Simulation summary

DFT-PBEsol predicts that Pt3CoNi8 (Pmmm, No. 47) has a net moment of 0.7 μB/atom.

DFT-PBE predicts that Al4P3As (P-4m2, No. 115) (+2.25% biaxial strain in the (001) plane) has a strain normal to the (001) plane of -2.242 %.

DFT (r2SCAN) predicts that BaSrTi2O6 (Fm-3m) has a calculated band gap of 2.2 eV. As measured, Ba0.5Sr0.5TiO3 (alloy, Pm-3m) has an optical gap of 3.05 eV (film, spin-coated at 5500 rpm on Si(100), annealed 850 C, reflectance Tauc plot).

LDA+SOC gives LaPt3B (P6/mmm) (-1.6% biaxial strain in the (0001) plane) a calculated band gap of 0.0 eV.

DFT-PBEsol gives Sc2SnSiO7 (Cm, No. 8) an energy of formation of -2.9 eV/atom.

DFT-PBE gives Na2Bi2S3Te (Cm) (+0.8% uniaxial strain along [100]) a longest distance from S to its first shell of neighbours of 3.297 Å and a mean transverse strain of -0.153 %.

DFT-PBE predicts that Er3SmFe8As8 (P4/mmm, No. 123) has a lattice constant a of 3.970 Å and a lattice constant c of 20.07 Å.

DFT (LDA) predicts that Fe5CdO8 (F-43m, No. 216) has a calculated band gap of 0.0 eV.

GW (G0W0@PBE) gives low quartz (SiO2) (at 16 GPa) a calculated smallest direct gap of 9.762 eV. Experiment gives SiO2 (P42/mnm) at ambient pressure an optical gap of 8.75 eV (single crystal, 290 K, optical absorption threshold).

hybrid DFT (HSE06) predicts that FeAlNP (P3m1) (on the lattice of FeAlNAs) has a net moment of 1.2 μB/atom.

LAK predicts that Ba3ZrTi2O9 (Cmmm, No. 65) (+3% uniaxial strain along [100], other dimensions held) has a calculated band gap of 2.4 eV.

DFT-PBE predicts that Pd3HgCd3Sn (Pm, No. 6) (+2% biaxial strain in the (100) plane) (remark: doubtful) has an energy relative to the unstrained cell of 6.467 meV/atom.

DFT (r2SCAN) gives ZnS (P63mc) (+1.6% biaxial strain in the (0001) plane, other dimensions held) a mean electron mass of 0.19 m_e. When unstrained ZnS (phase not stated) is measured, the electron mass is 0.28 m_e (at Γ).

DFT-PBEsol gives ScAgO2 (R3m) an energy of formation of -2.2 eV/atom.

DFT-PBE gives KLaCrO4 (Cmmm, No. 65) (Amm2 order with 67% unlike pairs) a density of 5.197 g/cm³, a mean distance to the nearest neighbour of 2.099 Å, a lattice constant a of 5.462 Å, a lattice constant b of 12.59 Å and a lattice constant c of 5.464 Å.

DFT (LDA) gives Ti5TaO10 (Amm2, No. 38) a density of states within about 0.4 eV of the Fermi level of 0.486 states/eV per atom.